Calculated properties

We ran DFT-HSE06 on ZrSnSe3 in R-3 and found that its calculated energy band gap is 0.63 eV. In the lab, ZrSnSe3 (orthorhombic needle-like phase, Pnma) shows a band gap of 1.0 eV (single crystal, 300 K, spectroscopic ellipsometry).

We ran r²SCAN+rVV10 on Pb3Ge10Te10S3 in R3 (temperature: 300) and found that its LTC in the direction of easiest heat flow at 300 K from the phonon Boltzmann equation at the r2SCAN level is 0.98 W m⁻¹ K⁻¹, its isotopically pure average lattice thermal conductivity at 300 K (r2SCAN, BTE) is 0.85 W m⁻¹ K⁻¹, its Γ_4ph/Γ_total of heat-carrying phonons at 300 K (r2SCAN, BTE) is 7.6 %, its mean free path above which phonons carry half of the heat at 300 K (Boltzmann transport, r²SCAN) is 26.5 nm, its lattice thermal conductivity along the a axis at 300 K from the Boltzmann transport equation with r2SCAN is 0.98 W m⁻¹ K⁻¹ and its κ_ph(300 K) parallel to b from the Peierls–Boltzmann equation at the r²SCAN level is 0.98 W m⁻¹ K⁻¹.

We ran DFT-r2SCAN on AcN in P63mc and found that its calculated lowest direct bandgap is 0.99 eV.

When Zr3Pt3Sb4 in I-43d is calculated with r²SCAN, of the electrons alone, at long wavelengths, the birefringence Δn is 0.000 and the optical refractive index is 5.135.

When AlAsO4 in P3_221 is calculated with an optimally tuned hybrid with spin-orbit coupling, the calculated energy band gap is 8.33 eV.

When the (110) facet of Ga2Te5 in I4/m is calculated with r²SCAN+rVV10, the E_surf is 0.33 J/m².

When Ba3Bi2O6 in I4/mmm is calculated with HSE06, with r²SCAN's spin-orbit correction, the calculated photodiode E_g is 1.04 eV.

We ran DFT-PBEsol on Ti5O3N4 in C2/m and found that its total magnetic moment per atom is 0.00 Bohr magnetons per atom.

We ran derived from AMSET without the carriers' screening of phonons (r²SCAN's bands fitted to HSE06's, with spin-orbit coupling), and from the phonons' Boltzmann equation (r²SCAN+rVV10) on Sr2ZnAs2 in Ibam (temperature: 300) and found that its p-type zT_max at 600 K with κ_lat extrapolated from 300 K is 0.28.

When SrIrO3 in R-3 is calculated with DFT-r2SCAN, the elastic shear modulus is 34 GPa and the Young modulus is 94 GPa.

We ran r²SCAN+rVV10 on SmHgW2O8 in P-1 and found that its atomic volume is 15.7 Å³/atom.

When Ru2HfGa in Fm-3m is calculated with DFT-r2SCAN, the elastic shear modulus is 85 GPa and the Young modulus is 224 GPa.